First-principles data

## SbBiSeTe2, freestanding sheet, two layers, turned 180°, Te over Se
PBEsol+D3 results
remark: doubtful
ionization energy: 4.82 eV

## hexagonal MoSiC2 (P6_3mc)
MACE-MPA-0 (machine-learned potential) results
formation energy: 0.13 eV/atom

## trigonal CdAg (P-3m1), 2 + 2 superlattice
LDA results
volume: 17.5 Å³/atom
lab value: CdAg (Pm-3m): volume = 18.46 Å³/atom (diffraction)

## InSbSe2Te, freestanding sheet, two layers, parallel, Te over a deeper Se
PBE+D3(BJ) results
remark: doubtful
electron affinity: 5.53 eV